We ran PBE0@PBE on Zr$_2$PbSiO$_8$ [I$\bar{4}$m2] (+2.4% uniaxial strain along [001]) and found that its calculated energy band gap is 4.39 eV. We ran HSE on tetragonal BaTiO3 [P4mm] and found that its calculated energy band gap is 3.17 eV. As measured, BaTiO3 (P4mm) has a band gap of 3.3 eV (perovskite, approximate). We ran GGA-PBEsol on ScGa$_2$Al$_2$N$_5$ [R3m] and found that its calculated energy band gap is 2.57 eV. We ran BLYP on RbMg$_2$AsSe [I$\bar{4}$m2] (on the lattice of RbCd2AsSe) and found that its calculated energy band gap is 0.53 eV. When TiSiC$_2$ [R3m] (+0.8% uniaxial strain along [11-20]) is calculated with HSE06+D3(BJ) (remark: doubtful: the k-points may have missed a band edge, or a crossing of bands), the calculated energy band gap is 2.04 eV. When AlTaO$_4$ [Pc] is calculated with HSE06@PBE, the calculated energy band gap is 5.21 eV. When HfSSe [C2/m] is calculated with PBE+D3(BJ), the calculated energy band gap is 0.56 eV. We ran GGA-PBEsol on TiCoCuAl [Pmm2] and found that its calculated energy band gap is 0.00 eV. We ran AM05 on anatase-type ZrO2 [I41/amd] and found that its calculated energy band gap is 3.84 eV. Measurements on ZrO2 (phase not stated) find a band gap of 5.8 eV (indirect). We ran GW (G₀W₀@PBE) on InAlN2 [P3m1] and found that its calculated energy band gap is 1.71 eV. When Al0.5In0.5N (alloy, wurtzite, P63mc) is measured, the optical gap is 2.56 eV (film, sputtered on sapphire, degenerate n-type 10^20-10^21 cm-3, Burstein-Moss shifted). When PtNiSi$_3$ [P3m1] is calculated with GGA-PBEsol, the calculated energy band gap is 0.00 eV. We ran LDA on ordered Ta$_{0.5}$Nb$_{0.5}$C [P$\bar{6}$] (+3% biaxial strain in the (0001) plane) and found that its calculated energy band gap is 0.00 eV. When ordered Ta$_{0.5}$Nb$_{0.5}$P [Cm] (+0.8% biaxial strain in the (010) plane) is calculated with GGA-PBEsol, the calculated energy band gap is 0.00 eV. When ordered GeS$_{0.5}$Se$_{0.5}$ [Pmc2$_1$] is calculated with rev-vdW-DF2, the calculated energy band gap is 0.92 eV. Measurements on GeS0.5Se0.5 (alloy, Pnma) find a band gap of 1.38 eV (polarised absorption and photoreflectance). We ran r²SCAN+D3(BJ) on HfSnS4 [P-3m1] (+0.8% uniaxial strain along [11-20]) and found that its calculated energy band gap is 1.37 eV. When AuYS$_2$ [P3m1] is calculated with HSE, the calculated energy band gap is 0.84 eV. We ran GGA-PBEsol on La2LuScO6 [P-6m2] (on the lattice of Y2LuScO6) and found that its calculated energy band gap is 3.12 eV. When Ta$_2$NbSi$_6$ [C222] (-1.5% biaxial strain in the (001) plane, other dimensions held) is calculated with GGA-PBE, the calculated energy band gap is 0.00 eV. We ran GGA-PBEsol on Fe$_{13}$Sn$_3$ [Pm$\bar{3}$m] (at 5 GPa) and found that its calculated energy band gap is 0.00 eV. We ran GGA-PBEsol on Hf$_3$TiAl$_2$C$_2$ [P$\bar{3}$m1] (+1.5% biaxial strain in the (0001) plane) and found that its calculated energy band gap is 0.00 eV. We ran r²SCAN on KBiCrO$_3$ [Imm2] and found that its calculated energy band gap is 0.00 eV. When MgZn$_3$S$_2$Se$_2$ [P3m1] is calculated with HSE06@PBE, the calculated energy band gap is 2.61 eV. We ran SCAN on In$_3$BN$_4$ [P3m1] and found that its calculated energy band gap is 0.38 eV. We ran LDA on HfTaSe4 [C2/m] (-3% biaxial strain in the (001) plane, other dimensions held) and found that its calculated energy band gap is 0.00 eV.